Computed values

DFT (r2SCAN) gives the AuCu4(110) surface [I4/m, no. 87] (t_film = 8.3 Å) an avg. NN distance rNN of 2.496 Å, a height difference between the highest and lowest nuclei in the film of 7.111 Å and a shortest interatomic distance d_min of 2.456 Å.
Measurements on undoped Sr3Ti2O7 (I4/mmm) find a band gap of 3.22 eV (powder, photoelectrochemical photocurrent spectrum). mTASK gives the Bi_Sr defect (12-fold site) in Ruddlesden–Popper Sr3Ti2O7 [I4/mmm, no. 139] (1 out of 6) (remark: doubtful: the moment doesn't fit the electron count, so bands are partly filled on this k-mesh) a computed width of the largest electronic gap close to EF of 3.250 eV and a computed gap between the highest occupied and lowest unoccupied levels of 0.000 eV.
AM05 gives a two-dimensional structure of Pt3S2Te2Se2 an E_vac − E_CBM of 4.3 eV.
WC gives LaAuCu4 [F-43m, no. 216] a DOS within ~0.4 eV of EF of 0.453 states/eV per atom.
r2SCAN+rVV10 predicts that Sn4Se3SC4N4F4 [Pm, no. 6] has an orientationally averaged effective hole mass (harmonic average) of 1.039 mₑ and a mixing energy relative to SnSCNF and SnSeCNF in the Pnma structure of -0.008 meV per atom.
r2SCAN+D3(BJ) predicts that the N_Te defect (next to 3 Sb) in BiSb2Te3 [P-3m1, no. 164] (1 out of 18) has a lattice parameter a of 4.283 Å, a unit-cell edge length c of 24.46 Å, an avg. dopant–NN distance (3 neighbors) of 2.134 Å and a relative change in volume per atom of -1.767 %.
DFT (PBEsol) gives the L12 TaRh3(111) surface [Pm-3m, no. 221] (t_film = 11.1 Å) a work function Φ of 5.1 eV.
HSEsol gives the V_Te^{0} defect in a sheet of InSiTe3 (30-atom supercell) a computed width of the largest electronic gap close to EF of 1.399 eV and a computed gap between the highest occupied and lowest unoccupied levels of 1.399 eV.
hybrid DFT (HSE06) gives Au4Ag3Cd2 [C2/m, no. 12] (remark: doubtful) a DOS within ~0.4 eV of EF of 0.214 states/eV per atom.
hybrid DFT (HSE06) predicts that the (010) surface of Ca2AlGeAs [P21/m] (12.7 Å film) has an avg. NN distance rNN of 2.661 Å, a height difference between the highest and lowest nuclei in the film of 11.03 Å and a shortest interatomic distance d_min of 2.384 Å.
PET-MAD-S 1.6 (machine-learned potential) predicts that Ca3ZnCd3 [Imm2, no. 44] has a Voigt–Reuss–Hill shear modulus of 17.38 GPa, an E_Hill of 44.59 GPa, a highest zone-center phonon frequency of the computed cell of 180.3 cm^-1, a mixing energy relative to Ca3Zn4 and Ca3Cd4 in the Immm structure of 1.570 meV per atom, a VRH Poisson's ratio of 0.283 and a polycrystalline longitudinal sound velocity of 3.528 km/s.
WC predicts that hexagonal TaB2 has a DOS within ~0.4 eV of EF of 0.322 states/eV per atom.
optPBE-vdW gives the C_i^{0} defect in Ni7B3 [P6_3mc, no. 186] (supercell of 40 atoms, under nickel-rich conditions) (remark: doubtful: it includes the strain energy of another functional's geometry) an E_f of 2.8 eV.
r2SCAN+SOC predicts that the Ca_K defect in orthorhombic KNbO3 (1 out of 6) has an energy of substitution of -1.8 eV.
SOGGA predicts that AgIn2 [Fm-3m, no. 225] (remark: doubtful) has a DOS within ~0.4 eV of EF of 0.348 states/eV per atom.
r2SCAN+rVV10 predicts that Ge3S2I2 [C2/m, no. 12] has a computed bandgap of 1.0 eV.
DFT (PBEsol) gives Ge3Si6C [R3m, no. 160] a DOS within ~0.2 eV of EF of 0.095 states/eV per atom.
BEEF-vdW predicts that In6Al5GeP10Sb2 [Cm] (far pair) has a DOS within ~0.4 eV of EF of 0.118 states/eV per atom.
HSE12s+SOC gives the Ba2MgF6(100) surface [I4/mmm, no. 139] (t_film = 8.0 Å) a computed bandgap of 8.1 eV.
hybrid DFT (HSE06) predicts that the As_Sn^{0} defect (site 3 of 3) in Ba2Au3Sn4As [P-4m2, no. 115] (30-atom supercell, elemental reference states) (remark: doubtful: it includes the strain energy of another functional's geometry) has an E_f of 0.2 eV.
DFT (PBEsol) gives the Rh_i^{0} defect in Ca2TiRh4As3 [P-4m2, no. 115] (30-atom supercell, elemental reference states) an E_f of 1.4 eV.
MACE-MPA-0 (machine-learned potential) predicts that a neutral La vacancy in LaFe2 [Fd-3m] (24-atom cell, Fe-rich) has an E_f of 1.5 eV.
BEEF-vdW gives the Bi_Mo defect in W2TiMoS8 [P3m1, no. 156] (1 out of 4) (remark: doubtful: it includes the strain energy of another functional's geometry) an energy of substitution of 6.0 eV.
DFT-LDA gives CdMg4O5 [I-4, no. 82] (remark: doubtful: it includes the strain energy of another functional's geometry) a ΔHf of -2.6 eV/atom.
r2SCAN+D3(BJ)-ATM+SOC predicts that the AgGe2As3(010) surface [Cc, no. 9] (t_film = 12.2 Å) (remark: doubtful: it includes the strain energy of another functional's geometry) has a surface formation energy of 0.7 J/m2.
GAM gives the (001) surface of Ta4TiC5 [Immm] (7.8 Å film) (remark: doubtful: it includes the strain energy of another functional's geometry) a surface formation energy of 3.1 J/m2.
PET-OMat-S (machine-learned potential) gives Ti2NbCu12 [I4/m] an elastic stiffness c44 of 56.47 GPa, a highest zone-center phonon frequency of the computed cell of 262.9 cm^-1, a mixing energy relative to NbCu4 and TiCu4 in the I4/m structure of 1.658 meV per atom, a VRH Poisson's ratio of 0.373, a polycrystalline longitudinal sound velocity of 4.820 km/s and a transverse wave speed cT in a polycrystalline solid of 2.172 km/s.
DFT-LDA predicts that the As_S defect (4-fold site) in AgBS2 [R3c, no. 161] (1 out of 12) (remark: doubtful: it includes the strain energy of another functional's geometry) has an energy of substitution of 2.3 eV.
hybrid DFT (HSE06) predicts that the Al_Sc^{0} defect in Sc2GaAlN4 [C2/m, no. 12] (32-atom supercell) has a computed width of the largest electronic gap close to EF of 2.575 eV and a computed gap between the highest occupied and lowest unoccupied levels of 2.575 eV.
r2SCAN+rVV10 predicts that CdHg3S4 [Pm-3m] (remark: doubtful) has an extinction coefficient at 589 nm of 0.362.
r2SCAN+rVV10 predicts that the (110) surface of Ti2WAl [P4/mmm] (9.1 Å film) has a DOS within ~0.2 eV of EF of 0.913 states/eV per atom.
DFT (PBEsol) predicts that Zr substituting for Mo (site 2 of 2) in alpha-NiMoO4 [C2/m] (1 in 4) has a total spin magnetic moment of the cell of 6 μ_B and a largest local magnetic moment (spin contribution) of 1.510 μ_B.